DFT results

PBEsol gives the (010) surface of In2Ga3As3Sb2 (Cm) (8.5 Å film) an electron affinity (EA) of 3.91 eV.
HSE06 gives a substitutional Hg impurity at the Tl site (Hg_Tl) in KTlTe₅ (Cm) (1 out of 4) a calculated HOMO-LUMO gap of 0.000 eV.
vdW-DF-C09 gives the (110) surface of SrCaSi (F-43m) (5.2 Å film) an electron affinity (EA) of 1.41 eV.
SevenNet-0 (machine-learned potential) predicts that the (100) surface of Ta2NbGe2 (P4/mbm) (10.2 Å film) has a surface formation energy of 2.22 J m-2.
As measured, bulk ZrS (NaCl type, Fm-3m) has a band gap of 0 eV (a metal, no gap). r²SCAN gives ZrS(100) surface (P4/nmm) (12.5 Å slab) a calculated bandgap of 0.00 eV.
r²SCAN predicts that a substitutional Si impurity at the Sn site (Si_Sn) in Zn₂SnGeAs₄ (I4̄) (1 out of 5) has a lattice parameter a of 5.739 Å, a c lattice constant of 11.41 Å, an average bond length at the dopant site (4 nearest neighbors) of 2.387 Å and a relative change in mean atomic volume of -1.655 %.
r2SCAN+SOC gives the (100) surface of BaPd2Ag4 (I4/mmm) (10.5 Å film) a D(E) averaged from about 0.2 eV below to about 0.2 eV above E_F of 0.327 states/eV per atom.
In experiments on undoped BeO (wurtzite, P63mc), the band gap is 10.6 eV. HSE12 predicts that a substitutional As impurity at the Be site (As_Be) in beta-BeO (1 out of 16) has a calculated largest gap near E_F of 2.667 eV, a calculated HOMO-LUMO gap of 2.667 eV, a total spin moment per cell of 1 μ_B and a largest single-site spin moment (m_max) of 0.432 μ_B.